Calculated properties

r2SCAN gives Al7 Be8 Cu1 N24 Si8 in P1 a calculated energy band gap of 0.61 eV.
DD-r2SCANH predicts that cubic AlP has a calculated energy band gap of 2.58 eV. Experimentally, it has a band gap of 2.45 eV (300 K).
HSE06 gives La3Mn2Sb3O14 in R-3m a calculated energy band gap of 2.57 eV.
an optimally tuned hybrid with spin-orbit coupling gives Hf7 O16 Sr2 in R-3 a calculated energy band gap of 6.98 eV.
r2SCANh predicts that As1 Sb1 Sn1 Zn1 in Cc has a calculated energy band gap of 0.58 eV.
r2SCAN0 gives F6 Mg1 Zr1 in Fm-3m a calculated energy band gap of 10.57 eV.
HSE06 predicts that Bi3 Nb12 O36 Ru1 in P1 has a calculated energy band gap of 2.69 eV.
r2SCAN+D4 gives AlC₄N₂H₄Br₃ in C2/c a calculated energy band gap of 2.75 eV.
r2SCAN0 predicts that Rb16Hg7NiF32 in Pmmm has a calculated energy band gap of 4.70 eV.
HSE06 gives Ca4 N4 Ti1 in P-1 a calculated energy band gap of 2.49 eV.
r2SCAN gives γ′-TaCo₃ a calculated energy band gap of 0.00 eV.
HSE06 predicts that O13 Sr5 V3 in P6₃/m has a calculated energy band gap of 3.48 eV.
r2SCAN predicts that TaBeB in P63/mmc has a calculated energy band gap of 0.00 eV.
HSE06 predicts that As7 In24 Ni1 Se48 in P1 has a calculated energy band gap of 0.61 eV.
DD-r2SCANH with spin-orbit coupling gives Ba1 N2 Si1 in Cmce a calculated energy band gap of 4.81 eV. In experiments on it, the band gap is 4.1 eV (powder, diffuse reflectance).
HSE06 gives Be15CdSn16P32 in P-4 a calculated energy band gap of 1.67 eV.
HSEsol gives Ag4 Be1 In4 Te16 Zn7 in I-4 a calculated energy band gap of 1.57 eV.
HSE06 predicts that Cd1 Cu2 Ge1 Se1 Te3 in Cm has a calculated energy band gap of 0.73 eV.
HSE06 predicts that Rb2Ca(SeO3)2 in R-3m has a calculated energy band gap of 5.95 eV.
HSE06 gives H1 P1 Sr2 in R-3m a calculated energy band gap of 2.02 eV.
DD-r2SCANH with spin-orbit coupling predicts that Mn2 Mo1 P12 in C2/c has a calculated energy band gap of 0.50 eV.
HSEsol gives Ba1 Hg7 S16 Sr8 in P-1 a calculated energy band gap of 2.76 eV.
TASK predicts that ilmenite-type MgSnO3 in R-3 has a calculated energy band gap of 4.61 eV. When MgSnO3 (phase not stated) is measured, the optical gap is 3.38 eV (film, direct allowed, spray-deposited from 1:1 Mg:Sn solution, annealed at 500 C, Tauc plot).
r2SCAN+rVV10 gives hexagonal GaTe in P6₃/mmc a calculated energy band gap of 0.50 eV. Experiment gives GaTe (P63/mmc) a smallest direct gap of 1.45 eV (film, optical transmission).